DFT results

Compound & Symmetry & System & expt. & Functional & Remark & Result \\
\hline
Hf$_{2}$ZrTi$_{3}$N$_{6}$ & C2/m, #12 & - & - & LDA & - & volume per atom 10.3 Å3/atom \\
NbSe2IBr & P-1 & - & - & rVV10 & - & electron effective mass m* 1.04 m0 \\
Cd2Zn3S2Te3 & R3m & +2.4% biaxial strain in the (0001) plane, other dimensions held & - & r²SCAN & - & energy relative to the unstrained structure 11.08 meV per atom; half-trace of the in-plane stress tensor (compression negative) 2.563 GPa \\
YWB4 & P6/mmm & - & - & PET-OMat-S (machine-learned potential) & - & G$_{Hill}$ 187.2 GPa; VRH Young's modulus 445.6 GPa; elastic stiffness constant C$_{11}$ 509.9 GPa; elastic stiffness constant C$_{12}$ 69.08 GPa; elastic stiffness constant C$_{13}$ 162.5 GPa; elastic stiffness constant C$_{33}$ 354.2 GPa \\
Ba5Bi2OSe & P4/mmm & - & - & GGA-PBEsol & - & hole effective mass (harmonic mean over directions) 0.160 m0; G$_{Hill}$ 20.49 GPa; VRH Young's modulus 51.61 GPa; elastic stiffness constant C$_{11}$ 68.75 GPa; elastic stiffness constant C$_{12}$ 19.83 GPa \\
Au$_{4}$Zn & I4/mmm, #139 & - & - & GGA-PBEsol & - & lowest q = 0 optical phonon frequency ν$_{opt}$ (minus sign if imaginary) 53.77 cm⁻¹; phonon-limited basal-plane resistivity at room temperature 5.358 micro-ohm cm; c-axis ρ$_{e}$-ph at room temperature 6.119 micro-ohm cm; electron-phonon coupling parameter 0.315; 300 K electron mean free path 17.20 nm \\
MnCu$_{2}$SiS$_{4}$ & Pmn2$_{1}$, #31 & - & - & PET-OMat-S (machine-learned potential) & - & formation energy per atom -0.52 eV/atom \\
Mg4HgZnTe6 & P3m1 & - & - & SevenNet-l3i5 (machine-learned potential) & - & lowest q = 0 optical phonon frequency ν$_{opt}$ (minus sign if imaginary) 18.31 cm⁻¹ \\
TiAs$_{2}$S$_{6}$ & R3, #146 & under biaxial strain of -1.5% in the (0001) plane & - & HSE06+D3 & - & lowest q = 0 optical phonon frequency ν$_{opt}$ (minus sign if imaginary) 96.27 cm⁻¹ \\
BaAg4As2 & R-3m & - & - & PET-OMat-S (machine-learned potential) & - & volume per atom 22.6 Å3/atom \\
In$_{5}$ScN$_{6}$ & P31m, #157 & - & - & AK13 & - & mean high-frequency relative permittivity 6.390; long-wavelength refractive index n$_{∞}$ averaged over polarisation directions 2.528 \\
Nb3VAu4 & I4/mmm & - & - & HSE06 & - & magnetic moment per atom 0.11 Bohr magnetons per atom \\
Cd$_{3}$HgMn$_{2}$Te$_{6}$ & P3m1, #156 & - & - & SevenNet-0+D3(BJ) (machine-learned potential) & not the ground state; without LO-TO splitting & top zone-centre optical mode 184 cm⁻¹ \\
Ga$_{4}$AlN$_{2}$Sb$_{3}$ & R3m, #160 & - & - & HSE06 & - & volume per atom 21.3 Å3/atom \\
MgMo$_{2}$Si$_{2}$ & P4/mbm, #127 & - & - & PET-OMat-S (machine-learned potential) & - & elastic stiffness constant C$_{44}$ 106.4 GPa; Poisson's ratio from the Hill-averaged bulk and shear moduli 0.255; longitudinal wave velocity of the polycrystalline aggregate 7.020 km/s; transverse acoustic velocity v$_{T}$ in polycrystalline form 4.026 km/s; elastic Debye temperature θ$_{D}$ 542.3 K \\
CuInSSe & I2$_{1}$2$_{1}$2$_{1}$, #24 & uniaxial [001] strain of -1.5% & unstrained CuInSSe (alloy, I-42d): band gap = 1.2 eV & GGA-PBEsol & - & computed energy band gap 0.00 eV \\